Simulation summary

Task: estimate the BLYP result for TiAuZn₂ in P4/mmm.
Answer: average volume per atom 16.5 Å3/atom

Q: What does DFT-HSE06 give for Sr₂AuAs in R3m?
A: The calculated minimum vertical band gap is 0.936 eV.

Task: estimate the DFT-HSE06 result for Rb2MoOBr5 in I4mm.
Answer: heat of formation -1.48 eV per atom

Q: What does HSE03 give for cubic TiC (uniaxial strain ε = +0.75% along [001]) (remark: without LO-TO splitting)?
A: The highest-frequency Γ mode without LO–TO splitting is 534 cm-1.

Task: estimate the SevenNet-0 (machine-learned potential) result for PdInO₂ in R3̄m.
Answer: heat of formation -1.01 eV per atom

Q: What does r²SCAN+D3(BJ) give for Mo₃S₃Se₂Te in P3m1 (uniaxial strain ε = +1.6% along [11̄00])?
A: The average volume per atom is 20.0 Å3/atom.

Task: estimate the HISS result for CaF2-type CoSi₂.
Answer: average volume per atom 12.2 Å3/atom
Measurements on it find a volume of 12.87 Å³/atom (diffraction).

Task: estimate the DFT (LDA) result for Mg₃N₂ in R3̄c.
Answer: calculated energy band gap 1.38 eV
Experiment gives Mg3N2 (Ia-3) a band gap of 2.8 eV.

Q: What does DFT (LDA) give for CaAuP in P63/mmc?
A: The average volume per atom is 19.6 Å3/atom.
In experiments on it, the volume is 20.47 Å³/atom (diffraction).

Task: estimate the DFT-PBEsol result for Pb4SSe2Te in R3m.
Answer: calculated energy band gap 0.29 eV

Q: What does SevenNet-l3i5 (machine-learned potential) give for Ca₂N₂S in C2/c (uniaxial strain ε = -0.8% along [010])?
A: The lowest optical-branch frequency at the BZ center (negative for an imaginary mode) is 107.7 cm-1.

Q: What does DFT-HSE06 give for KSeO₂F in P2₁/m?
A: The lowest optical-branch frequency at the BZ center (negative for an imaginary mode) is 43.74 cm-1.

Task: estimate the r²SCAN+SOC result for W₃B₂ in P4/mbm.
Answer: average DOS within approximately ±0.2 eV of the Fermi level 0.388 states/eV per atom

Task: estimate the r²SCAN+D3(BJ)-ATM result for rock-salt CaO in Fm-3m (+1.6% biaxial strain in the (111) plane, other dimensions held).
Answer: lowest optical-branch frequency at the BZ center (negative for an imaginary mode) 266.6 cm-1, average high-frequency dielectric constant 3.514, mean long-wavelength refractive index 1.875 and optical birefringence (extraordinary minus ordinary) -0.007
Measurements on unstrained CaO (lime, cubic, Fm-3m) find a refractive index of 1.837 (at 589 nm). Measurements on unstrained CaO (rocksalt, Fm-3m) find an electronic permittivity of 3.33.

Q: What does PET-MAD-S 1.6 (machine-learned potential) give for L12 Ag₃In (shear strain of +1.8% between the [110] and [001] directions)?
A: The lowest optical-branch frequency at the BZ center (negative for an imaginary mode) is 91.91 cm-1.

Task: estimate the DFT-PBEsol result for ordered K₀.₅Na₀.₅SbO₂ in C2.
Answer: Debye temperature ΘD from the average sound velocity 243.7 K

Q: What does PBEsol+D3(BJ)-ATM give for KTaF₆ in Fm3̄m?
A: The average volume per atom is 23.0 Å3/atom.

Task: estimate the DFT-PBEsol result for Mn5Si in Cmmm (remark: without LO-TO splitting).
Answer: highest-frequency Γ mode without LO–TO splitting 389 cm-1

Q: What does HSE06+D3(BJ) give for In₃Ga₃SSe₅ in Cm ((001) plane strained biaxially by +1%)?
A: The calculated energy band gap is 1.49 eV.

Task: estimate the DFT (LDA) result for Mg4InGaSb2N8 in Pm (remark: doubtful).
Answer: hole effective mass mh* harmonically averaged over directions 0.468 mₑ

Q: What does DFT-r2SCAN give for ordered Si₀.₅Ge₀.₁₂₅Sn₀.₃₇₅ in Cm (uniaxial strain ε = -2% along [100])?
A: The longest Sn–X distance (X = first-shell neighbor) is 2.725 Å and the mean lateral strain ε_lat is 0.436 %.

Q: What does HSE03 give for Sr2CaZr3N6 in C2/m?
A: The incompressibility is 168 GPa.

Task: estimate the G0W0+BSE result for Ga2AlN3 in P3m1 (at 20 GPa).
Answer: index of refraction at 589 nm (excitons included) 2.175

Q: What does DFT-HSE06 give for ordered Al₂CS₀.₅Se₀.₅ in I4̄ (shear strain of +1.8% between the [100] and [001] directions)?
A: The calculated energy band gap is 2.27 eV.

Q: What does PET-OMat-S (machine-learned potential) give for Cu2ZnSnSe3S in Cm (on the lattice of Cu2CdSnSe3S)?
A: The lowest optical-branch frequency at the BZ center (negative for an imaginary mode) is 60.96 cm-1.

Task: estimate the r²SCAN+D3(BJ) result for ordered ZrS₀.₅SeTe₀.₅ in Pm (uniaxial strain ε = +2.4% along [001]).
Answer: a 6.361 Å, lattice parameter b 3.790 Å, cell length c 6.740 Å, D_calc 5.111 g cm⁻³, mean nearest-neighbour (NN) spacing 2.669 Å and minimum first-shell distance around Se 2.673 Å

Task: estimate the DFT-r2SCAN result for ordered Al₁.₅In₀.₅SiO₅ in Pnn2.
Answer: lowest optical-branch frequency at the BZ center (negative for an imaginary mode) -128.2 cm-1, average high-frequency dielectric constant 2.781 and mean long-wavelength refractive index 1.668

Q: What does DFT-r2SCAN give for AgNi₂AlO₄ in I4̄2m ((110) plane strained biaxially by +2.4%)?
A: The average volume per atom is 11.8 Å3/atom.

Task: estimate the PBEsol+D3(BJ) result for AgSbTe in C2/c.
Answer: calculated minimum vertical band gap 0.508 eV

Q: What does PET-OMat-S (machine-learned potential) give for Rh₃Sn in P6₃/mmc?
A: The heat of formation is -0.25 eV per atom.

Q: What does rVV10 give for ordered PtTe₀.₅S₁.₅ in P3̄m1 (remark: doubtful: the cell and its end members may not have kept one structure)?
A: The ΔH_mix relative to PtS₂ (P3̄m1) and PtTe₂ (P3̄m1) is 28.31 meV/atom.

Task: estimate the DFT-r2SCAN result for ScNbRh4 in F-43m.
Answer: average DOS within approximately ±0.2 eV of the Fermi level 1.192 states/eV per atom